DFT results

BiSbSTe2 (space group R3m), sheet, 3 layers
functional: HSE06@PBE
computed band gap: 0.59 eV

MgZn<sub>3</sub>O<sub>4</sub> (space group Cm), (010) surface, 4.9 Å film
functional: DFT (PBEsol)
IP: 5.83 eV

Cd4ZnHg3Se8 (space group Cm)
functional: HSE06 hybrid DFT
computed band gap: 0.80 eV

GeBiSbTe4 (space group R3m, no. 160), 2D slab, layer count 1
functional: DFT-LDA
ΔH<sub>f</sub>: -0.09 eV atom⁻¹

zinc-blende SiGe (space group F-43m), (110) surface, 6.0 Å film, hydrogen-capped
functional: HSE06@PBE
computed band gap: 2.17 eV
experiment: Si0.5Ge0.5 (alloy, amorphous): optical gap 1.45 eV (film, hydrogenated a-Si,Ge:H, about 50 at.% Ge, glow discharge, Tauc plot)

InGaSeTe (space group P3m1)
functional: DFT-LDA
lowest optical-branch frequency at the BZ center (negative for an imaginary mode): 18.48 cm^-1

Sn2SSe3 (space group P3m1), P substituting for S, 1 in 4
functional: PBEsol+D3(BJ)
remark: doubtful
total spin magnetic moment of the cell: 0.091 μB
largest atomic spin magnetic moment: 0.040 μB

In<sub>3</sub>Al<sub>3</sub>Sb<sub>2</sub>P<sub>2</sub>As<sub>2</sub> (space group Cm)
functional: DFT (PBEsol)
average distance from P to its 4 nearest neighbors: 2.467 Å
average distance from Sb to its 4 nearest neighbors: 2.736 Å

Si<sub>3</sub>GeO<sub>8</sub> (space group C2/m)
functional: DFT (PBEsol)
volume: 8.2 Å^3/atom

hexagonal close-packed Ca
functional: PET-OMAD-S (machine-learned potential)
volume: 40.6 Å^3/atom
experiment: Ca (Fm-3m): volume 43.34 Å³/atom (diffraction)

Ni2Ag3, (100) film, about 8 Å thick, with Mg for the outermost Ag
functional: DFT (PBE)
DOS near E<sub>F</sub> (about ±0.2 eV): 0.688 states/eV per atom

RbCuO (space group I4/mmm)
functional: DFT (PBEsol)
computed maximum bandgap in the neighbourhood of the Fermi energy: 1.145 eV
computed HOMO-LUMO gap: 1.145 eV

C49 TiSi<sub>2</sub>, (001) surface, 5.3 Å film
functional: r2SCAN meta-GGA
DOS near E<sub>F</sub> (about ±0.2 eV): 0.421 states/eV per atom

CsSbF<sub>6</sub> (space group R-3), (11-20) surface, 7.6 Å film
functional: r2SCAN+D3(BJ)
IP: 10.02 eV

ZnGeN<sub>2</sub> (space group P2<sub>1</sub>/c), (010) surface, 6.4 Å film
functional: DFT (PBEsol)
computed direct band gap: 1.590 eV
experiment: bulk ZnGeN2 (beta-NaFeO2-type orthorhombic, Pna21): band gap 3.4 eV (powder, UV-vis diffuse reflectance)

PtSeTe (space group P3m1)
functional: DFT (PBE)
length of lattice vector a: 3.950 Å
lattice parameter c: 5.226 Å
ρ<sub>calc</sub>: 9.446 g/cm³
mean distance to the closest neighbouring atom: 2.627 Å
smallest interatomic separation: 2.605 Å